Calculated properties

zinc-blende BP(110) surface, 11.3 Å slab
functional: r²SCAN+D4
electron affinity (EA): 5.27 eV

1T-PtTe2(10-10) surface, 10.5 Å slab
functional: GGA-PBEsol
work function Φ: 4.89 eV
measured: PtTe2 (1T, P-3m1): work function = 4.65 eV (single crystal, (001) face, ultraviolet photoelectron spectroscopy)

lithium zinc antimonide LiZnSb in Pmmn, substitutional cadmium impurity at the lithium site, +0.5% biaxial strain in the (100) plane, 1/8 doping
functional: vdW-DF-C09
remark: doubtful: it includes the strain energy of another functional's geometry
energy of substitution: 1.69 eV

RuCePO(100) surface in P4/nmm, 4.0 Å slab
functional: GGA-PBE
average distance from each atom to its closest neighbor: 2.236 Å
slab thickness between the outermost nuclei: 2.492 Å
shortest interatomic distance: 2.232 Å

rock-salt AlN(001) surface, 10.1 Å slab
functional: r²SCAN
VBM depth below vacuum: 4.93 eV
measured: AlN (P63mc): ionisation energy = 9.5 eV (air-exposed epitaxial film, unchanged after sputter and anneal, synchrotron ARUPS)

BiSb3Se2Te4 in Cm, sheet, 1 layer
functional: PBEsol+D3(BJ)
remark: doubtful
directionally averaged hole effective mass (harmonic mean): 0.212 m0

NiMn2Pt2CoFe2 in C2/m
functional: r²SCAN
D(E) averaged from about 0.4 eV below to about 0.4 eV above EF: 0.658 states/eV per atom
degree of spin polarisation around EF: -54.34 %
largest local spin magnetic moment μ_spin: 3.728 Bohr magnetons

palladium nickel germanide PdNiGe2 in Pmn21
functional: GGA-PBEsol
heat of formation: -0.40 eV/atom